Simulation summary

Crystal	Space group	Method	Remark	Volume [Å³ per atom]	expt.
η-AuSn₄	Ccce	r²SCAN	-	25	AuSn4 (Aea2): volume = 24.84 Å³/atom (diffraction)
InAlNSb	P3m1	vdW-DF-cx	-	22	-
Eu2SeS3	Imm2	GGA-PBEsol	-	23	-
Cs₂CuBrCl₆	I4/mmm	r²SCAN	-	31	-
K2In2I5Br	P1	r²SCAN	-	43	-
PtPd₆Ag₂	C2/m	PET-MAD-S 1.6 (machine-learned potential)	-	15	-
Ti₂Al₃	P4/m	PET-OMat-S (machine-learned potential)	-	16	-
CsSrTeF	P4/nmm	r²SCAN	-	32	-
Ta2Mo	C2/m	GGA-PBEsol	-	17	-
In₈Se₃S	Cm	HSE	-	27	-
FeIrMnGa	F-43m	LDA	doubtful	12	-
Zn₂WO₄	C2/c	HSE	-	14	-
Sc₂SiGeO₇	Imma	GGA-PBEsol	-	10	-
hcp Au	-	EAM (force field)	-	17	volume = 17.77 Å³/atom (diffraction)
Sc₆As₂PSb₃	C2/m	rev-vdW-DF2	-	22	-
Ti₅VGa₆	Immm	GGA-PBEsol	-	15	-
Si₃GeC₄	Amm2	HSE	-	11	-
Sr₄Ru₂CoNiSi₄	I-42m	r2SCAN+rVV10	-	24	-
InAlS₂	C2/m	SevenNet-0 (machine-learned potential)	-	28	-
LiBi₃O₄At₂	Amm2	GGA-PBEsol	-	21	-
KVCl₆	F-43m	HSE	-	30	-
NbV₂Cr₂₁	C2/m	r²SCAN	-	12	-
CsVAsPS₇	P1	PET-OMat-S (machine-learned potential)	-	28	-
Co5Cu	Pm	MACE-MPA-0 (machine-learned potential)	-	11	-
chalcopyrite ZnSnAs₂	I-42d	r²SCAN	-	25	volume = 25.04 Å³/atom (diffraction)
La₈Au₆LiCu	Fmm2	r²SCAN	-	28	-
CsRbAg₆Se₄	Cm	PET-OMat-S (machine-learned potential)	-	27	-
Y₅PtAu₄	P4/mmm	PET-OMat-S (machine-learned potential)	-	23	-
Nb2O3	R-3	r²SCAN	-	14	-
double perovskite Sr₂LuNbO₆	-	MACE-MPA-0 (machine-learned potential)	-	14	-
ScInBiO₂	I4mm	LDA	-	17	-
ZrZn₃	P6₃/mmc	r²SCAN	-	16	-